[DFT-PBE] ReAl6 in Cmcm: atomic volume = 16.4 A^3/atom
[DFT-HSE06] dolomite-type SrSn(BO3)2 in R-3: calculated VBM–CBM gap = 5.85 eV
[DFT-PBEsol] NaReO3 in Pm-3m: net magnetization = 0.00 Bohr magnetons per atom
[DFT-PBE] Li2TiZn3 in P4/mmm: net magnetization = 0.00 Bohr magnetons per atom
[DFT-PBE] Rb2SnTe5 in I4/mcm: atomic volume = 39.1 A^3/atom
[DFT-HSE06] RbSnF3 in R3c: calculated direct band gap = 5.17 eV
[DFT-PBEsol] ThPaPt2 in P2_1/c: mass density = 15.63 g/cm³, density of states at the Fermi level = 1.31 per eV per atom
[DFT-HSE06] Rh2O3(II)-type aluminium oxide: calculated VBM–CBM gap = 7.50 eV [observed: Al2O3 (α, R-3c): band gap 8.8 eV (direct)]
[DFT-r2SCAN] Heusler Ru2MnGe: maximum local magnetic moment = 3.37 Bohr magnetons, magnetic polarization J = 0.00 T, unsigned degree of spin polarisation at EF = 0.0 %, energy change from FM to the most stable non-FM ordering = -77 meV per magnetic atom [observed: ordered moment 3.8 μB (for Mn, neutron diffraction)]
[DFT-HSE06] KNO in P2_1/c: calculated direct band gap = 4.03 eV
[DFT-r2SCAN] CsRb2LuF6 in P21: mass density = 4.65 g/cm³, signed distance to the hull of all other phases (positive above) = 4 meV per atom, E_coh per atom = 4.73 eV/atom
[r2SCAN+rVV10] Ba3PbS4 in Pm-3m: maximum eigenvalue of the hole effective-mass tensor = 0.31 m₀, energy separation to the next band at the valence band maximum = 0.83 eV, minimum energy separation to the next conduction band for states near the CBM = 0.00 eV, closest approach in energy of the top valence band to the next lower band around the VBM = 0.71 eV, absolute CBM offset between spin channels = 0.00 eV, energy separation between the VBM and the opposite-spin valence band edge = 0.00 eV
[PET-OMat] Nb4SnB2S in P-6m2: thermal pressure coefficient at 300 K from a machine-learning potential = 3.01 MPa/K
[DFT-r2SCAN] Ba2Pd2Ge in Fdd2: width of the photon-energy range with indefinite permittivity = 0.00 eV, metric chroma (C*) = 9, CIELAB L* = 75, color coordinate a* = 5, CIE b* = 8, solar-weighted absorptance of a planar surface = 48 %
[r2SCAN+rVV10] hafnium(IV) sulfide in P4_2/mnm (remark: without LO-TO splitting): maximum zone-center phonon frequency (no LO-TO splitting) = 426 cm^-1 [observed: HfS2 (P-3m1): highest zone-centre phonon 336 cm⁻¹ (single crystal, Raman scattering)]
[r2SCAN+rVV10] Pb3O2(OH)2 in P-421c: mean refractive index change per unit pressure = 73.28 10⁻³ per GPa, maximum stress-optic coefficient = 32.65 per TPa, maximum M2 (longitudinal acoustic mode) = 217.3 10⁻¹⁵ s³/kg, maximum Brillouin figure of merit n⁷p²/(ρv) = 1097.4 10⁻⁹ m² s/kg
[r2SCAN+rVV10] Ca2PI in R-3m: conduction-band density of states effective mass = 1.15 m₀, electron effective mass in the lightest direction = 0.45 m₀, electron effective mass in the heaviest direction = 0.51 m₀, energy separation to the next conduction band at the CBM = 1.45 eV, DOS effective mass md* for holes = 2.78 m₀, smallest principal effective mass of holes = 1.67 m₀
[DFT-HSE06] NaAlSiO4 in Cc: calculated direct band gap = 6.42 eV, mass density = 2.55 g/cm³ [observed: NaAlSiO4 (carnegieite): density 2.5 g/cm³]
[PBEsol, quasi-harmonic to first order] HoCuAgIn in P4/nmm: direction-averaged linear CTE at 300 K from PBEsol = 16.4 ppm/°C, average linear thermal expansion coefficient from 300 to 1000 K calculated with PBEsol = 16.8 ppm/°C, average Grüneisen parameter at 300 K (PBEsol) = 2.13, (∂P/∂T)_V at 300 K from PBEsol = 4.66 MPa/K
[r2SCAN+rVV10] MgIn2Se4 in R-3m: atomic volume = 27.0 A^3/atom
[r2SCAN+rVV10] KMgI3 in R-3c: atomic volume = 37.0 A^3/atom
[DFT-r2SCAN] PbLa2S4 in P-4: high-frequency dielectric constant = 8.57
[AMSET (r2SCAN's bands fitted to HSE06's, with spin-orbit coupling)] InTiTaO6 in Pc: Fröhlich scattering fraction for holes in the impurity-free crystal at 300 K = 86 %
[r2SCAN+rVV10] CsBaBi in P6_3/mmc: net magnetization = 0.00 Bohr magnetons per atom
[r2SCAN+rVV10] Zr2N2Se in P-3m1: formation enthalpy = -1.93 eV/atom
[DFT-HSE06] LiBaInAs2 in Cccm: atomic volume = 25.7 A^3/atom
[DFT-r2SCAN] CsNaAc2O4 in P6_3/mmc: high-frequency dielectric constant = 3.62, lowest optical phonon frequency at Γ = 18 cm^-1, top of the phonon spectrum at Γ with the LO–TO correction applied = 452 cm^-1, mean polar phonon frequency = 133 cm^-1, ionic contribution to the static dielectric constant = 16.8
[r2SCAN+rVV10] SrSnSe2 in Pm: mass density = 5.44 g/cm³, E_coh per atom = 4.12 eV/atom
[phonons alone in r2SCAN, at 300 K] SrNiP in P6_3/mmc: r2SCAN electron mean free path at 300 K = 8.1 nm
[DFT-r2SCAN] Ca2Zr2S5 in P-3m1: atomic volume = 21.8 A^3/atom
[DFT-r2SCAN] GaAl in Cmc21: electrical resistivity at 300 K = 16.2 micro-ohm cm
[DFT-PBEsol] AcCuSi3 in I4mm: calculated VBM–CBM gap = 0.00 eV